How well do first-principles methods describe PbMn3(PO4)3 (Imma)?

Volume
- calculated, r2SCAN+U: 12.6 Å³/atom
- expt.: 12.49 Å³/atom (296 K, diffraction)